Calculated properties

Q: What does rev-vdW-DF2 give for tantalum tungsten titanium selenide (Ta$_2$WTiSe$_8$) in P$\bar{6}$m2?
A: The calculated bandgap is 0.0 eV.

Q: What does Stillinger-Weber (force field) give for CdSe in R3m?
A: The K$_0$ is 54 GPa.
Measurements on CdSe (P63mc) find a bulk modulus of 54 GPa (polycrystal, 298 K).

Task: estimate the DD-RSH-CAM result for potassium lithium hafnium sulfide (K$_2$Li$_2$HfS$_4$) in C2/m (shear strain of +3.38% between the [010] and [001] directions).
Answer: calculated bandgap 3.2 eV

Task: estimate the MACE-MPA-0 (machine-learned potential) result for barium tin oxide (Ba$_3$Sn$_2$O$_7$) in Cmmm (-2.4% biaxial strain in (100), no Poisson relaxation).
Answer: strain energy 8.384 meV atom⁻¹ and mean in-plane stress (negative in compression) -3.302 GPa

Q: What does PBEsol give for mercury aluminum oxide (HgAl$_2$O$_4$) in P$\bar{4}$2m (remark: doubtful)?
A: The orientationally averaged effective hole mass (harmonic average) is 3.698 m_0.

Q: What does rev-vdW-DF2 give for In$_6$S$_2$Se$_2$Te$_5$ in C2/m?
A: The enthalpy of formation is -0.4 eV per atom.

Task: estimate the r2SCAN+D3(BJ) result for CuSbS in Pmn21.
Answer: density of states N(E) averaged over approximately E$_F$ ± 0.2 eV 0.341 states/eV per atom

Q: What does PET-OMat-S (machine-learned potential) give for barium platinum oxide (Ba$_3$PtO$_4$) in R$\bar{3}$c (remark: without LO-TO splitting)?
A: The top zone-centre optical mode is 556 cm^-1.

Task: estimate the PBEsol+DMFT result for titanium oxide (Ti$_4$O$_5$) in I4/m ((100) plane strained biaxially by -2%).
Answer: maximum PM-phase persistent d-shell moment 0.191 μ_B, maximum instantaneous local moment of a d shell 1.431 μ_B and m*/m$_{band}$ 1.330

Task: estimate the rev-vdW-DF2 result for CrTe2 in C2/m (on the lattice of VTe2).
Answer: mean NN distance 2.655 Å and average distance from the Cr site to its 6 nearest neighbors 2.659 Å

Q: What does PBEsol give for niobium arsenide (NbAs$_2$) in C2/m (initial structure: C2/m)?
A: The Hill-averaged shear modulus G$_H$ is 96.98 GPa, the aggregate Young's modulus Y (VRH) is 236.1 GPa, the VRH Poisson's ratio is 0.217, the aggregate compressional wave velocity V$_P$ is 5.950 km s⁻¹, the polycrystalline transverse sound velocity is 3.576 km s⁻¹ and the θ$_D$ from the mean sound velocity is 451.7 K.

Task: estimate the OFR2 result for the Mo-Cu compound MoCu in Pmma.
Answer: cell volume per atom 13 A^3/atom

Q: What does r2SCAN give for CoNiAl3 in Imm2?
A: The unit-cell parameter a is 2.761 Å, the lattice constant b is 3.652 Å, the lattice parameter c is 12.77 Å, the D$_{calc}$ is 5.122 g/cm3, the mean NN distance is 2.398 Å and the shortest bond length from Co to its first coordination sphere is 2.390 Å.

Task: estimate the r2SCAN+D3(BJ) result for BaCu2Bi4 in Cmmm.
Answer: cell volume per atom 28 A^3/atom

Q: What does rev-vdW-DF2 give for strontium aluminum tin oxide (SrAl$_2$SnO$_6$) in P$\bar{3}$m1?
A: The K$_0$ is 144 GPa.

Task: estimate the MACE-MPA-0 (machine-learned potential) result for the Ru-Co-Ag compound RuCo$_6$Ag$_3$ in P3m1.
Answer: K$_0$ 152 GPa

Task: estimate the r2SCAN-L result for yttrium niobium oxide (Y$_5$Nb$_2$O$_{12}$) in C2/m.
Answer: density of states N(E) averaged over approximately E$_F$ ± 0.4 eV 0.085 states/eV per atom

Q: What does rev-vdW-DF2 give for Ta₂WVSe₈ in P3m1 (at the lattice parameters of Ta₂WVS₈) (remark: doubtful)?
A: The net magnetization is 0.1 μB per atom.

Q: What does MACE-MPA-0 (machine-learned potential) give for Mg$_3$BN$_3$ in P4/mmm ((001) plane strained biaxially by -2%)?
A: The cell volume per atom is 11 A^3/atom.
Experiment gives unstrained Mg3BN3 (P63/mmc) a volume of 12.46 Å³/atom (diffraction).

Task: estimate the LDA result for C$_{16}$H$_{11}$IO in P1.
Answer: calculated smallest valence-to-conduction band gap at the same k-point 2.017 eV

Task: estimate the MACE-MPA-0 (machine-learned potential) result for Cr5Te4 in I4/m.
Answer: Hill-averaged shear modulus G$_H$ 27.89 GPa, aggregate Young's modulus Y (VRH) 69.74 GPa, C11 70.14 GPa, C12 29.73 GPa, C13 31.06 GPa and C33 100.5 GPa

Task: estimate the HSE06+D3 result for β-TeO2 in Pbca (-4.5% biaxial strain in the (001) plane).
Answer: cell volume per atom 15 A^3/atom
When unstrained TeO2 (Pbca) is measured, the volume is 15.36 Å³/atom (diffraction).

Q: What does PET-OMAD-S (machine-learned potential) give for LiHg$_2$InSe$_2$S$_2$ in P$\bar{4}$ ((001) plane strained biaxially by +1%)?
A: The strain energy is 0.647 meV atom⁻¹ and the mean in-plane stress (negative in compression) is 0.403 GPa.

Q: What does HSE06 give for the Ba-Pt-Cu-Sn compound Ba$_2$Pt$_3$CuSn$_4$ in P$\bar{4}$m2 (uniaxial strain ∥ [001]: +4.5%, transverse dimensions constant)?
A: The density of states N(E) averaged over approximately E$_F$ ± 0.2 eV is 0.437 states/eV per atom, the strain energy is 16.52 meV atom⁻¹ and the σ (uniaxial, tension positive) is 4.567 GPa.

Q: What does HSE06+D3 give for LuHBrI in P3m1?
A: The calculated bandgap is 4.1 eV.

Q: What does GW (G0W0@PBE) give for the Ba-Sc-Bi compound Ba$_3$Sc$_2$Bi$_4$ in C2/m ((100) plane strained biaxially by +0.75%)?
A: The calculated bandgap is 1.1 eV.

Q: What does HISS give for Mo6MnFeAl4C4 in Cm (+0.8% uniaxial strain along [010])?
A: The net magnetization is 0.3 μB per atom.

Q: What does PET-OMat-S (machine-learned potential) give for magnesium cobalt iridium boride (MgCoIr$_2$B) in P4/mmm?
A: The lowest zone-center optical phonon frequency (negative if imaginary) is 83.58 cm^-1.

Task: estimate the RS-DDH result for GeBr4 in I-42m.
Answer: calculated smallest valence-to-conduction band gap at the same k-point 6.105 eV

Q: What does HSE06 give for rubidium copper gold oxide (Rb$_4$CuAu$_3$O$_8$) in Cm (pressurized to 0.5 GPa)?
A: The cell volume per atom is 21 A^3/atom.

Task: estimate the EAM (force field) result for Ta7Ni in Im-3m (+1.5% biaxial strain in the (110) plane).
Answer: strain energy 6.286 meV atom⁻¹ and mean in-plane stress (negative in compression) 3.804 GPa

Q: What does PBEsol give for zinc tin arsenide (ZnSnAs$_2$) in Cm (remark: doubtful: it relaxed to a cell whose proportions differ from the given one's by over 8%)?
A: The cell volume per atom is 25 A^3/atom.
When ZnSnAs2 (I-42d) is measured, the volume is 25.04 Å³/atom (diffraction).